First-principles data

## Ge3SnSi2N8 (Pm)
DFT (PBE) results
remark: doubtful
direction-averaged hole mass m<sub>h</sub> (harmonic mean): 1.833 m_e

## α-rhombohedral B, neutral B self-interstitial (B<sub>i</sub>), relative to the pure elements, supercell of 48 atoms
PET-OMAD-S (machine-learned potential) results
formation energy E<sub>f</sub>: 2.93 eV

## As4Te3Se3, sheet
PBE+D3(BJ) results
remark: doubtful
VBM depth below vacuum: 4.42 eV

## tetragonal B<sub>2</sub>PN (P-4m2)
PET-MAD-S 1.6 (machine-learned potential) results
energy of mixing ΔE<sub>mix</sub> (reference states: BN and BP, both in space group F-43m): 589.8 meV/atom

## trigonal YScAlN<sub>3</sub>(11-20) surface (P3m1), 9.6 Å thick film
DFT-LDA results
remark: doubtful: it includes the strain energy of another functional's geometry
γ<sub>surf</sub>: 2.20 J/m2

## cubic YRuBi(1 1 0) surface (F-43m), 9.4 Å thick film
DFT (PBE) results
γ<sub>surf</sub>: 0.85 J/m2

## monoclinic SiGe<sub>5</sub>N<sub>8</sub> (Pm), neutral Ge vacancy (VGe) (site 3 of 5), simulation box of 28 atoms
r2SCAN meta-GGA results
average displacement of first-nearest-neighbor atoms away from the defect site: -0.009 Å
maximum host-atom displacement Δr<sub>max</sub>: 0.293 Å

## trigonal GaAl<sub>5</sub>As<sub>6</sub> (P3m1), substitutional Cd on the Ga site (CdGa), sublattice concentration 1/4
DFT (PBEsol) results
substitutional energy: 1.13 eV

## TiN
PET-MAD-S 1.6 (machine-learned potential) results
formation energy: -1.99 eV per atom
expt.: formation enthalpy = -338 kJ/mol (rock-salt (B1), 293 K)

## diamond cubic Sn, neutral vacancy (VSn), relative to the pure elements, supercell of 32 atoms
PBE+D3(BJ) results
remark: doubtful
formation energy E<sub>f</sub>: 1.68 eV
expt.: Sn (I41/amd): vacancy formation energy = 0.51 eV (assignment to single vacancy uncertain)

## Ga2AlInO6 (Cm)
MACE-MPA-0 (machine-learned potential) results
mean atomic volume: 11.6 Å³ per atom

## orthorhombic GeSiO<sub>4</sub> (Cmmm), substitutional F on the O site (FO) (next to 2 Ge and 1 Si), sublattice concentration 1/16
DFT (PBEsol) results
unit cell dimension a: 6.189 Å
b lattice parameter: 6.178 Å
lattice parameter c: 2.809 Å
average distance from the impurity site to the 3 nearest atoms: 2.008 Å
ΔV/V (per-atom volumes): 3.865 %

## vacancy-ordered double perovskite Cs<sub>2</sub>SnCl<sub>6</sub>, neutral Cl vacancy (VCl), simulation box of 36 atoms
DFT (PBEsol) results
maximum local spin moment: 0.288 Bohr magnetons

## monoclinic Au<sub>3</sub>In<sub>2</sub>Bi (C2/m)
DFT (PBE) results
DOS near E<sub>F</sub> (about ±0.2 eV): 0.407 states/eV per atom

## rhombohedral InGa<sub>3</sub>O<sub>6</sub> (R3)
DFT (PBEsol) results
mean atomic volume: 10.4 Å³ per atom

## orthorhombic TaWMo(0 1 0) surface (Cmmm), 6.8 Å thick film
PET-MAD-S 1.6 (machine-learned potential) results
γ<sub>surf</sub>: 3.26 J/m2

## tetragonal AlGaSb<sub>2</sub> (P-4m2)
PBE+D4 results
energy of mixing ΔE<sub>mix</sub> (reference states: GaSb and AlSb, both in space group F-43m): 4.730 meV/atom

## Mo (Im-3m), (111) surface, 6.3 Å film
DFT (PBEsol) results
nearest-neighbor distance averaged over all atoms: 2.595 Å
film thickness (nucleus to nucleus): 5.019 Å
minimum distance between any two atoms: 2.509 Å

## BiNbO4 (Pnna), Cl substituting for O (2-fold site), 1 in 32
DFT (PBE) results
unit cell dimension a: 5.911 Å
b lattice parameter: 11.83 Å
lattice parameter c: 5.216 Å
avg. dopant–NN distance: 2.570 Å
ΔV/V (per-atom volumes): 4.460 %

## Zn5SeTe4 (R3m)
r2SCAN meta-GGA results
unit cell dimension a: 4.263 Å
lattice parameter c: 52.14 Å
ρ<sub>calc</sub>: 5.561 g/cc
nearest-neighbor distance averaged over all atoms: 2.585 Å
minimum distance between any two atoms: 2.456 Å

## PtNiGeSi (Pmn21), (100) surface, 5.3 Å film
DFT (PBEsol) results
E<sub>vac</sub> − E<sub>F</sub>: 4.73 eV

## stishovite (SiO2) (P42/mnm), neutral O vacancy, 24-atom cell
revPBE+D3(BJ) results
calculated largest eigenvalue gap in the neighborhood of the Fermi level: 3.658 eV
calculated HOMO-LUMO gap: 3.658 eV
expt.: undoped SiO2 (P42/mnm): optical gap = 8.75 eV (single crystal, 290 K, optical absorption threshold)

## monoclinic Ta<sub>3</sub>SbO<sub>10</sub> (Pm)
DFT (PBEsol) results
unit cell dimension a: 5.291 Å
b lattice parameter: 3.535 Å
lattice parameter c: 12.41 Å

## Mg2CdZnO4 (R-3m), (11-20) surface, 7.7 Å film
DFT (PBEsol) results
nearest-neighbor distance averaged over all atoms: 2.072 Å
film thickness (nucleus to nucleus): 6.396 Å
minimum distance between any two atoms: 1.985 Å